Computed values

Co2 Fe1 Mn3 Ni6 (Pmm2), +1% (001) biaxial strain; PET-OMat-S (machine-learned potential); cell volume per atom: 11.5 Å^3/atom
Ag1 Ba1 Co1 Na1 O8 V2 (P3m1); PET-OMat-S (machine-learned potential); cell volume per atom: 14.2 Å^3/atom
Cr1 Sb2 (Pnn2), +1% [100] uniaxial strain; PET-OMat-S (machine-learned potential); cell volume per atom: 23.8 Å^3/atom; vs experiment: unstrained Cr1 Sb2 (Pnnm): volume 22.59 Å³/atom (diffraction)
H-phase Ti2AlN, -1.6% [0001] uniaxial strain; r2SCAN meta-GGA; cell volume per atom: 13.0 Å^3/atom
C12H8O4S4 (C2221), -1.2% (001) biaxial strain; rVV10; cell volume per atom: 10.6 Å^3/atom; vs experiment: unstrained C12H8O4S4 (C2221): volume 11.22 Å³/atom (293 K, diffraction)
Ir8 Mo1 Ni1 Ta2 (P3m1); GGA-PBEsol; cell volume per atom: 15.0 Å^3/atom
Cu2 Ge1 Hg1 S3 Se1 (Cm); OFR2; cell volume per atom: 20.4 Å^3/atom
In4 Nb1 Rh6 Ti1 (Pmmm); SevenNet-l3i5 (machine-learned potential); cell volume per atom: 16.8 Å^3/atom
Cl10 K1 Li1 Sn4 (I422); MACE-MPA-0 (machine-learned potential); cell volume per atom: 29.0 Å^3/atom
Mg1 Pb3 S4 (C2/m), +1% (001) biaxial strain; HSE06 hybrid DFT; cell volume per atom: 24.8 Å^3/atom
InScZnO4 (R3m), +2% biaxial strain in the (0001) plane; PET-OMAD-S (machine-learned potential); cell volume per atom: 12.8 Å^3/atom
Cd3 Hg3 Mg2 Se2 Te6 (P1); MACE-MPA-0 (machine-learned potential); cell volume per atom: 34.8 Å^3/atom
Sb1 Se2 (C2/m), -2% (001) biaxial strain; r2SCAN+D3(BJ); cell volume per atom: 27.0 Å^3/atom
Ag1 N4 Na1 Ta2 (C2), I-4 configuration; GGA-PBEsol (remark: doubtful: it relaxed to a cell whose proportions differ from the given one's by over 8%); cell volume per atom: 14.8 Å^3/atom
Cs2 F6 N1 Na1 (Fm-3m), at 9 GPa; GGA-PBEsol; cell volume per atom: 13.4 Å^3/atom
Pd2 Zn3 (P-3m1), +2% (0001) biaxial strain; GGA-PBEsol; cell volume per atom: 16.0 Å^3/atom
C1 Cd1 F1 O3 Rb1 (P-6m2); GGA-PBEsol; cell volume per atom: 14.6 Å^3/atom; vs experiment: C1 Cd1 F1 O3 Rb1 (P-6c2): volume 15.23 Å³/atom (293 K, diffraction)
Au5 Cr3 (Cmmm), at 6 GPa; r2SCAN meta-GGA (remark: not the ground state); cell volume per atom: 16.3 Å^3/atom
Mg1 S1 Te3 Zn3 (Amm2), +1% [100] uniaxial strain; r2SCAN meta-GGA; cell volume per atom: 27.5 Å^3/atom
Al5 Co2 Ni2 Ru1 (P4mm); r2SCAN meta-GGA; cell volume per atom: 12.0 Å^3/atom
C20H10N2 (P-1), at 4.5 GPa; PET-OMAD-S+D3(BJ) (machine-learned potential); cell volume per atom: 8.0 Å^3/atom; vs experiment: C20H10N2 (P-1) at ambient pressure: volume 10.24 Å³/atom (100 K, diffraction)
LiTiRhSn (F-43m); HSE06 hybrid DFT; cell volume per atom: 15.1 Å^3/atom
Cl4 Cs1 H2 Rb1 (I422), at 1.5 GPa; r2SCAN meta-GGA; cell volume per atom: 26.0 Å^3/atom
Sc2S3 (Fddd), +1.6% uniaxial strain along [001]; SevenNet-l3i5 (machine-learned potential); cell volume per atom: 21.7 Å^3/atom
Co1 Ni1 Ta4 (Cmme); PET-OMat-S (machine-learned potential); cell volume per atom: 15.6 Å^3/atom
RuNiAg2Al6 (Amm2); r2SCAN meta-GGA; cell volume per atom: 14.5 Å^3/atom
In4 Pb1 (P-3m1); WC; cell volume per atom: 27.2 Å^3/atom
Au1 Fe1 Ga2 Rh4 (P4/mmm), +3% (001) biaxial strain; PET-OMat-S (machine-learned potential) (remark: doubtful: it relaxed to a cell whose proportions differ from the given one's by over 8%); cell volume per atom: 14.6 Å^3/atom
Ruddlesden–Popper Sr3V2O7; CHGNet 0.3.0 (machine-learned potential); cell volume per atom: 13.0 Å^3/atom
O2 Rb1 Sm1 (R-3m), -0.75% [0001] uniaxial strain; GGA-PBEsol; cell volume per atom: 17.5 Å^3/atom; vs experiment: unstrained O2 Rb1 Sm1 (R-3m): volume 18.23 Å³/atom (diffraction)
YCuSTe (P21/c); HSE06 hybrid DFT; cell volume per atom: 21.6 Å^3/atom
Pd5SnPb (P4/mmm), -0.5% uniaxial strain along [001]; PET-MAD-S 1.6 (machine-learned potential); cell volume per atom: 18.0 Å^3/atom